Ru5Sc4Zr [P4/mmm, No. 123] / DFT (LDA) (remark: doubtful: it includes the strain energy of another functional's geometry) / energy of formation -0.54 eV per atom
Al8AsN4P2Sb [Pm, No. 6] / hybrid DFT (HSE06) (remark: doubtful: it includes the strain energy of another functional's geometry) / energy of formation -0.57 eV per atom
CsBr3 [R-3m] / DFT-PBEsol / energy of formation -1.14 eV per atom [experimental value: CsBr3 (Pnma): formation enthalpy -1.121 eV/atom (298.15 K, National Bureau of Standards evaluation of measurements)]
Nb3Ni8Rh4W [I4/mmm, No. 139] / WC (remark: doubtful: it includes the strain energy of another functional's geometry) / energy of formation -0.29 eV per atom
Y3CuAl5 [P-62m] / DFT-PBEsol / energy of formation -0.51 eV per atom
Ca2Cr3Ni3P6Sr [F222, No. 22] / DFT-PBEsol / energy of formation -0.81 eV per atom
RhRuTiZn [F-43m, No. 216] / r²SCAN+SOC / energy of formation -0.62 eV per atom
Pd2RhSn3Y3 [P-62m, No. 189] / DFT-PBEsol / energy of formation -1.00 eV per atom
AlGa2Ru12 [I4/m, No. 87] / PET-OMat-S (machine-learned potential) / energy of formation -0.01 eV per atom
Zr3AlN [Cmcm] / PET-OMAD-S (machine-learned potential) / energy of formation -1.08 eV per atom
KTlHgSnTe4 [I222] / MACE-MPA-0 (machine-learned potential) / energy of formation -0.43 eV per atom
CuH6IrK2 [P-3m1, No. 164] / MACE-MPA-0 (machine-learned potential) / energy of formation -0.33 eV per atom